DFT results

orthorhombic FeMn5Sn2 in No. 38 was studied in DFT (PBE), where its formation enthalpy equals 0.11 eV atom⁻¹.

tetragonal ordered Cd0.5Zn0.5Te in No. 115 was studied in HSE06@PBE, where its calculated lowest direct bandgap equals 1.450 eV.

Within MS2, L10 PtZn in P4/mmm is found to have a density of states within about 0.2 eV of the Fermi energy of 0.220 states/eV per atom and a ⟨v_F⟩ of 11.81 10⁵ m/s.

cubic magnesium oxide in No. 216 was studied in r2SCAN meta-GGA, where its volume equals 11.8 Å^3/atom. When MgO (Fm-3m) is measured, the volume is 9.28 Å³/atom (77 K, diffraction).

Ni3Sn2Bi2 in C2/m (-0.75% biaxial strain in the (001) plane) was studied in DFT-LDA, where its volume equals 18.3 Å^3/atom.

Within r2SCAN meta-GGA, hexagonal dinickel germanide in No. 194 (pressure: 6 GPa) is found to have a volume of 11.2 Å^3/atom.

orthorhombic Cu3Mg in No. 65 was studied in DFT (PBE), where its density of states within about 0.2 eV of the Fermi energy equals 0.301 states/eV per atom and its ⟨v_F⟩ equals 9.430 10⁵ m/s.

Within DFT-LDA, OsCoSb4 in P2/m (-1% biaxial strain in the (001) plane) (remark: doubtful) is found to have a density of states within about 0.2 eV of the Fermi energy of 0.163 states/eV per atom.

Within DFT (PBE), orthorhombic ordered Li4Si0.5Ge0.5O4 in No. 38 (uniaxial strain ε = +0.8% along [010]) is found to have a directionally averaged hole effective mass (harmonic mean) of 2.665 m_0.

Within HSE06+D3(BJ), orthorhombic AuCl3CsCu in No. 40 is found to have a calculated band-gap energy of 2.40 eV.

Within PBE+D3(BJ), rhombohedral Br2LaZr in No. 160 ((0001) biaxial strain, ε = +0.5%) is found to have a strain perpendicular to the (0001) plane of -0.277 %.

orthorhombic nickel arsenide in No. 36 was studied in DFT (PBE), where its density of states within about 0.4 eV of the Fermi energy equals 0.540 states/eV per atom.

CsCl in Pm-3m (-1.5% biaxial strain in the (110) plane) was studied in DFT-LDA, where its static relative permittivity equals 7.0. Measurements on unstrained CsCl (Pm-3m) find a static permittivity of 7.2 (table mostly at 300 K).

BaSrFeBiO6 in F-43m was studied in DFT (PBE) (remark: not the ground state), where its formation enthalpy equals -1.83 eV atom⁻¹.

Within MACE-MPA-0 (machine-learned potential), CaCl2-type calcium bromide in No. 58 (remark: doubtful) is found to have a volume of 34.7 Å^3/atom. In experiments on CaBr2 (Pnnm), the volume is 32.74 Å³/atom (diffraction).

tetragonal CdF6Pb2 in No. 139 was studied in DFT (PBE), where its volume equals 16.2 Å^3/atom.

Within MACE-MPA-0 (machine-learned potential), trigonal ordered Sc0.5Ga0.5N in No. 156 (lattice fixed to that of InGaN2) is found to have a bulk modulus of 87 GPa.

Within MACE-MPA-0 (machine-learned potential), hcp magnesium (uniaxial strain ε = +0.75% along [11-20]) is found to have a strain energy of 0.179 meV per atom and an applied uniaxial stress (σ > 0 for tension) of 0.333 GPa.

trigonal AlGa2N3 in No. 156 (uniaxial strain ε = -1.2% along [11-20]) was studied in DFT-LDA, where its directionally averaged hole effective mass (harmonic mean) equals 0.635 m_0, its strain energy equals 1.560 meV per atom and its applied uniaxial stress (σ > 0 for tension) equals -3.852 GPa.

Within DFT (PBEsol), Hf3Ni2Si3 in Cmcm (-0.8% biaxial strain in the (010) plane) is found to have a volume of 14.7 Å^3/atom. When unstrained Hf3Ni2Si3 (Cmcm) is measured, the volume is 15.35 Å³/atom (diffraction).

Within r2SCAN meta-GGA, 4H-silicon carbide ((0001) biaxial strain, ε = +3%) is found to have a strain energy of 33.58 meV per atom and an average in-plane stress (σ_xx + σ_yy)/2 (tensile > 0) of 16.34 GPa.

kalsilite (AlKO4Si) in No. 173 ((0001) biaxial strain, ε = -1%) was studied in DFT (PBEsol) (remark: without LO-TO splitting), where its ω_max(Γ) equals 1098 cm-1.

Ti2NbVN4 in C2/m (+1.6% biaxial strain in the (100) plane, other dimensions held) was studied in DFT (PBEsol), where its density of states within about 0.2 eV of the Fermi energy equals 0.492 states/eV per atom, its strain energy equals 10.06 meV per atom and its average in-plane stress (σ_xx + σ_yy)/2 (tensile > 0) equals 10.46 GPa.

Within HSE06 hybrid DFT, a freestanding sheet of AlBr6Cr (lattice fixed to that of CrFeBr6) is found to have a calculated band-gap energy of 3.34 eV.

FePd6Au in P4/mmm was studied in DFT (PBE), where its density of states within about 0.2 eV of the Fermi energy equals 0.940 states/eV per atom, its spin polarisation in the vicinity of the Fermi level equals -38.43 % and its largest atomic spin magnetic moment equals 3.373 Bohr magnetons.

Within MACE-MPA-0 (machine-learned potential), cubic Fe7Ni in No. 229 (uniaxial strain ε = -3% along [110]) is found to have a strain energy of 7.620 meV per atom and an applied uniaxial stress (σ > 0 for tension) of -6.567 GPa.

Within rVV10, hexagonal CrReS4 in No. 187 is found to have a formation enthalpy of -0.55 eV atom⁻¹.

FeNiSi4 in R-3m was studied in r2SCAN+rVV10, where its volume equals 12.7 Å^3/atom.

Within PET-OMAD-S (machine-learned potential), orthorhombic nickel germanide in No. 62 ((001) biaxial strain, ε = -0.75%) is found to have a volume of 13.0 Å^3/atom. As measured, unstrained NiGe (Pnma) has a volume of 13.40 Å³/atom (diffraction).

trigonal AlInN3Sc in No. 156 was studied in DFT (PBE), where its volume equals 11.0 Å^3/atom.

orthorhombic CoHf2Pt2Si4 in No. 44 was studied in MS2, where its calculated band-gap energy equals 0.00 eV.

trigonal I4PbZn in No. 156 was studied in PBEsol+D3, where its directionally averaged hole effective mass (harmonic mean) equals 0.657 m_0.